Simulation summary

MACE-MPA-0 (machine-learned potential) predicts that NbWCSi (space group P4/mmm) has a volume of 13.4 Å³/atom.

AM05 predicts that anti-NiAs-type niobium nitride has a density of states within about 0.2 eV of the Fermi level of 0.202 states/eV per atom and a mean Fermi velocity of 4.748 10⁵ m/s.

PBEsol gives tetragonal ordered Cd₀.₅Zn₀.₅S (space group P4̄m2, tetragonal) a volume of 21.9 Å³/atom.

SevenNet-0 (machine-learned potential) gives tetragonal Li₃AgO₃ (space group P4₂/mnm, tetragonal) a shear modulus (Hill average) of 30.93 GPa, a Young's modulus (Hill average) of 80.23 GPa, an elastic constant C11 of 114.3 GPa, an elastic constant C12 of 43.93 GPa, an elastic constant C13 of 46.17 GPa and an elastic constant C33 of 93.93 GPa.

PBE+D3(BJ) gives rhombohedral ordered In₀.₅Ga₀.₅Se₀.₅Te₀.₅ (space group R3m, rhombohedral) ((0001) in-plane biaxial strain of +1.5%) an energy relative to the unstrained cell of 2.760 meV/atom and a mean in-plane stress, positive in tension of 1.025 GPa.

r²SCAN gives monoclinic Li₄NbAg₃O₈ (space group C2/m, monoclinic) a density of states within about 0.4 eV of the Fermi level of 0.292 states/eV per atom.

PBEsol gives rhombohedral ZrVN₂ (space group R3̄m, rhombohedral) a formation energy of -1.52 eV/atom.

PBE predicts that orthorhombic AsNbSe₄ (space group Cmmm, orthorhombic) has a formation energy of -0.25 eV/atom.

LDA predicts that monoclinic manganese(II) chloride (MnCl₂) (space group C2/m, monoclinic) ((001)-plane biaxial strain: -3%, cell clamped out of plane) (remark: doubtful) has a hole mass (harmonic mean over directions) of 1.361 m_e.

When ZnS (P63mc) is measured, the volume is 19.81 Å³/atom (4-layer polytype, diffraction). PBEsol predicts that 4H-ZnS (space group P63mc) has a volume of 19.2 Å³/atom.

PBEsol predicts that monoclinic YScTa₂O₈ (space group P2, monoclinic) ((001)-plane biaxial strain: +1.6%, cell clamped out of plane) (remark: doubtful) has a mean electron effective mass of 2.57 m_e.

r²SCAN gives BaAl2ZrO6 (space group R32) (remark: doubtful) a mean electron effective mass of 1.59 m_e.